Compound; Symmetry; Theory; Remark; Largest atomic moment [μB]; Magnetisation [T]; Size of the spin polarisation at Fermi level [%]; Lead of parallel spins over the best other order [meV per magnetic atom]; expt.
MnPdGe; Pnma; r2SCAN; the magnetic order is undecided; 3.95; 0.00; 0.00; -2.6; MnPdGe (P-62m): saturation moment per atom = 1.167 μB (powder, 6 K, saturation magnetization)